First-principles data

rutile GeO₂ (P4₂/mnm, #136), -1.2% biaxial strain in the (001) plane / SCAN / volume: 9.2 Å³/atom; vs experimental value: unstrained GeO2 (P42/mnm): volume 9.20 Å³/atom (diffraction)
WMoC (I4̄m2, #119) / PET-OMAD-S (machine-learned potential) / shear modulus (Hill average): 136.5 GPa / Young's modulus (Hill average): 353.3 GPa / elastic constant C11: 597.8 GPa / elastic constant C12: 139.8 GPa / elastic constant C13: 186.3 GPa / elastic constant C33: 385.9 GPa
CaF2 (Fm-3m) / PBEsol (remark: without LO-TO splitting) / top optical phonon: 319 cm-1; vs experimental value: highest zone-centre phonon 323 cm⁻¹ (fluorite, single crystal, 300 K, Raman spectroscopy)
CaHgZnTe₃ (P3m1, #156) / PBEsol (remark: without LO-TO splitting) / top optical phonon: 218 cm-1